{"formula": "Ti2PtZn", "sg": "P4/mmm", "xc": "PBEsol", "ΔE_f [eV/atom]": -0.54}
{"formula": "AgLiBi2O6", "sg": "R3", "xc": "MACE-MPA-0 (machine-learned potential)", "c44 [GPa]": 31.80, "ν_H": 0.345, "polycrystalline longitudinal elastic wave velocity v_l [km s⁻¹]": 4.047, "speed of sound (shear waves, polycrystal) [km s⁻¹]": 1.970, "θ_D from elastic constants [K]": 276.3}
{"formula": "ordered Ga0.5Al0.5As", "sg": "C2", "xc": "PET-OMat-S (machine-learned potential)", "mean atomic volume [Å^3/atom]": 23.7}
{"formula": "AlSb", "sg": "Pmmn", "case": "-0.8% biaxial strain in the (100) plane", "xc": "PBE", "longest center-to-vertex distance in the Al coordination polyhedron [angstrom]": 2.918, "perpendicular strain ε_⊥ along the (100) normal [%]": 0.641}
{"formula": "HfO4W", "sg": "Cmmm", "xc": "PBE", "calculated band gap [eV]": 0.00}
{"formula": "ordered AlAs0.5Sb0.5", "sg": "R3m", "case": "+1.5% shear strain between [1-100] and [0001]", "xc": "LDA", "lowest optical-branch frequency at the BZ center (negative for an imaginary mode) [1/cm]": 56.35}
{"formula": "AlAs6Ga2In3", "sg": "P31m", "xc": "SCAN", "mean atomic volume [Å^3/atom]": 25.5}
{"formula": "ordered HfSn0.5Ge0.5O4", "sg": "Immm", "xc": "PBE", "hole eff. mass (directional harmonic avg.) [m_0]": 1.691}
{"formula": "Al2Co2CuNi", "sg": "P-4m2", "xc": "PBEsol", "net magnetic moment μ [μB per atom]": 0.50}
{"formula": "Ge2La", "sg": "I4/mmm", "experimental value": "Ge2La (α-ThSi2 type, I41/amd): density 7.059 g/cm³ (pycnometric)", "xc": "PBEsol", "ρ [g/cm3]": 6.132, "mean distance to the closest neighbouring atom [angstrom]": 2.565, "lattice parameter along the a axis [angstrom]": 4.308, "cell parameter along the c axis [angstrom]": 8.293, "average Ge-site bond length (first coordination sphere) [angstrom]": 2.367}
{"formula": "CoGeNiSi", "sg": "Pm", "case": "+1% biaxial strain in the (001) plane", "xc": "PET-OMat-S (machine-learned potential)", "mean atomic volume [Å^3/atom]": 12.8}
{"formula": "Fe3Li4MoP4", "sg": "Amm2", "case": "-2% biaxial strain in the (100) plane", "xc": "SevenNet-l3i5 (machine-learned potential)", "strain energy [meV atom⁻¹]": 5.168, "mean in-plane normal stress in the tension-positive convention [GPa]": -3.033}
{"formula": "O7PbSnV2", "sg": "Ima2", "xc": "PBE+U", "net magnetic moment μ [μB per atom]": 0.00}
{"formula": "CoFe", "sg": "Cmmm", "experimental value": "CoFe (Pm-3m): ordered moment 2.9 μB (for Fe, ordered alloy, neutron diffraction and magnetometer)", "xc": "r2SCAN", "density of states N(E) averaged over approximately E_F ± 0.2 eV [states/eV per atom]": 0.454, "⟨v_F⟩ [10⁵ m/s]": 5.810, "spin polarisation in the vicinity of the Fermi level [%]": -46.95, "highest spin magnetic moment among all atomic sites [μ_B]": 2.982}
{"formula": "Hf2LaNaO6", "sg": "P4/mmm", "case": "at 9 GPa", "xc": "PBE", "lattice parameter along the a axis [angstrom]": 4.012, "cell parameter along the c axis [angstrom]": 8.178, "ρ [g/cm3]": 7.756, "mean distance to the closest neighbouring atom [angstrom]": 2.173, "minimum first-shell distance around Hf [angstrom]": 2.002, "longest center-to-vertex distance in the Hf coordination polyhedron [angstrom]": 2.087}
{"formula": "ordered In0.5Ga0.25Al0.25P", "sg": "P-4m2", "case": "-0.5% biaxial strain in the (001) plane", "xc": "GFN1-xTB (tight binding)", "mean atomic volume [Å^3/atom]": 23.7}
{"formula": "AlHf2Mn3", "sg": "P6_3/mmc", "xc": "PBE", "highest spin magnetic moment among all atomic sites [μ_B]": 0.000}
{"formula": "AsGe2NbTe5", "sg": "P3m1", "xc": "SevenNet-0 (machine-learned potential)", "remark": "doubtful: it includes the strain energy of another functional's geometry", "ΔE_f [eV/atom]": -0.15}
{"formula": "Fe4MnNi3Pt2", "sg": "Pm", "xc": "r2SCAN", "net magnetic moment μ [μB per atom]": 1.85}
{"formula": "In3GaAs4", "sg": "Pm", "xc": "PBE", "mean atomic volume [Å^3/atom]": 28.1}
{"formula": "ordered W0.5Mo0.5S1.5Te0.5", "sg": "P3m1", "case": "-1.5% biaxial strain in the (0001) plane", "xc": "LDA", "calculated band gap [eV]": 0.47}
{"formula": "ordered ScIn0.5Ga0.5S3", "sg": "P-3m1", "xc": "MACE-MPA-0+D3(BJ) (machine-learned potential)", "mean atomic volume [Å^3/atom]": 22.0}
{"formula": "CsKMoF6", "sg": "F-43m", "case": "+2.4% uniaxial strain along [111], other dimensions held", "xc": "LDA", "net magnetic moment μ [μB per atom]": 0.22}
{"formula": "trigonal Se", "case": "+0.8% uniaxial strain along [11-20]", "experimental value": "unstrained Se (P3221): smallest direct gap 1.95 eV (at an unstated temperature)", "xc": "WC", "calculated lowest direct bandgap [eV]": 0.472}
{"formula": "rock-salt HfN", "sg": "Fm-3m", "case": "-2.4% biaxial strain in the (001) plane", "experimental value": "unstrained HfN (Fm-3m): volume 11.53 Å³/atom (diffraction)", "xc": "optB88-vdW", "mean atomic volume [Å^3/atom]": 11.1}
{"formula": "Ta2Ti2CN3", "sg": "Pmm2", "xc": "PET-MAD-S 1.6 (machine-learned potential)", "lowest optical-branch frequency at the BZ center (negative for an imaginary mode) [1/cm]": 90.18}
{"formula": "ordered AlP0.5As0.5", "sg": "R3m", "case": "+1.2% biaxial strain in the (0001) plane", "xc": "PBEsol", "lattice parameter along the a axis [angstrom]": 3.989, "cell parameter along the c axis [angstrom]": 19.19, "ρ [g/cm3]": 3.012, "mean distance to the closest neighbouring atom [angstrom]": 2.403, "minimum first-shell distance around Al [angstrom]": 2.372, "longest center-to-vertex distance in the Al coordination polyhedron [angstrom]": 2.459}
{"formula": "B3KMnO6", "sg": "P-1", "xc": "r2SCAN", "net magnetic moment μ [μB per atom]": 0.00}
{"formula": "ordered In0.75Ga0.25P0.25As0.75", "sg": "R3m", "case": "+3% uniaxial strain along [11-20], other dimensions held", "xc": "PBEsol", "strain energy [meV atom⁻¹]": 6.438, "uniaxial tensile stress (negative in compression) [GPa]": 2.793}
{"formula": "AlN", "sg": "Fm-3m", "experimental value": "AlN (F-43m): smallest direct gap 5.93 eV (film, spectroscopic ellipsometry)", "xc": "r²SCANh", "calculated lowest direct bandgap [eV]": 7.165}
{"formula": "Cd3SeTe2", "sg": "P3m1", "case": "-3.6% uniaxial strain along [0001], other dimensions held", "xc": "PET-MAD-S 1.6 (machine-learned potential)", "lowest optical-branch frequency at the BZ center (negative for an imaginary mode) [1/cm]": 16.05}
{"formula": "AlN4Sc2Y", "sg": "R3m", "xc": "r²SCAN+SOC", "hole eff. mass (directional harmonic avg.) [m_0]": 0.420}